hexagonal nickel selenide (P6_3/mmc), at 3 GPa by PBEsol => volume 14.4 Å³/atom; vs observed: NiSe (P63/mmc) at ambient pressure: volume 15.55 Å³/atom (diffraction)
CaMn3Ni4O12 (Im-3) by PBE+U => volume 10.0 Å³/atom
ordered Ga0.5Al0.5P0.5Sb0.5 (Pmm2) by PBE => volume 25.2 Å³/atom
PtTe (R-3m), -2.4% biaxial strain in the (10-10) plane by optB88-vdW => volume 23.7 Å³/atom; vs observed: unstrained PtTe (R-3m): volume 22.65 Å³/atom (diffraction)
wurtzite indium nitride by PBEsol => volume 15.5 Å³/atom; vs observed: volume 15.39 Å³/atom (diffraction)
MgLa2O4 (I4/mmm) by MACE-MPA-0 (machine-learned potential) => volume 13.8 Å³/atom
Lu4ScGaAl2O12 (R3) by PBEsol => volume 11.4 Å³/atom
BaSrZrSnO6 (Pmmm) by rigid-ion Morse (force field) => volume 14.2 Å³/atom
Cu2InGaO4 (P2/m) by MACE-MPA-0+D3(BJ) (machine-learned potential) => volume 12.6 Å³/atom
SnPtS4 (C2/m), -1% biaxial strain in the (100) plane by PBE+D3(BJ) => volume 20.3 Å³/atom
Mg2CdZnO4 (Pm), -2% biaxial strain in the (001) plane by SevenNet-l3i5 (machine-learned potential) => volume 13.1 Å³/atom
AlB5As6 (Pm) by rev-vdW-DF2 => volume 15.4 Å³/atom